Task: estimate the DFT-LDA result for K2AgIn3Se6 (C2/c, no. 15).
Answer: lattice parameter a 11.481 angstrom, b lattice parameter 11.480 angstrom, lattice parameter c 20.857 angstrom and angle between the a and c axes 98.20 °

In experiments on NaH (Fm-3m), a = 4.88 Å (rock salt, X-ray diffraction).
Task: estimate the HSE result for rocksalt NaH.
Answer: lattice parameter a 4.804 angstrom

Experiment gives NdIr2 (Fd-3m) a = 7.605 Å (C15 Cu2Mg type).
Q: What does GGA-PBEsol give for NdIr2 (Fd-3m, no. 227)?
A: The lattice parameter a is 7.596 angstrom.

Experimentally, CsGeBr3 (R3m) has a = 7.899, c = 9.998 Å (powder X-ray diffraction).
Q: What does DFT-LDA give for rhombohedral CsGeBr3 (R3m, no. 160)?
A: The lattice parameter a is 7.613 angstrom and the lattice parameter c is 9.328 angstrom.